First-principles data

Formula & Symmetry & Theory & Vertex-corrected QSGW band gap [eV] & Minimum direct band gap from QSGW with vertex corrections [eV] & measured \\
\hline
α-PbO2-type SnO₂ & - & QSGW with the vertex & 4.43 & 4.43 & SnO2 (Pbcn): band gap 3.74 eV (film, optical transmission) \\
LiMgCdGaO₄ & Pc & QSGW with the vertex & 5.74 & 5.74 & - \\
CdBeSe₂ & I4̄2d & QSGW with the vertex & 3.38 & 3.38 & - \\
BiBO₃ & P2₁3 & QSGW with the vertex & 7.67 & 7.69 & - \\
alpha-SnSe & Pnma & QSGW with the vertex & 1.39 & 1.63 & band gap 0.9 eV (approximate), smallest direct gap 1.06 eV (orthorhombic layered, single crystal, 300 K, spectroscopic ellipsometry) \\
orthorhombic BeSiN₂ & Pna2₁ & QSGW with the vertex & 7.85 & 8.02 & - \\
ZrRuTe & F4̄3m & QSGW with the vertex & 1.57 & 1.57 & - \\
GaTe & P-3m1 & QSGW with the vertex & 1.68 & 1.75 & GaTe (C2/m): band gap 1.69 eV (298 K); GaTe (P63/mmc): smallest direct gap 1.45 eV (film, optical transmission) \\
Bi2HgO4 & C2/m & QSGW with the vertex & 4.17 & 4.28 & - \\
MgTe & F-43m & QSGW with the vertex & 4.25 & 4.25 & band gap 3.5 eV (quoted in the Experimental column of Table 1) \\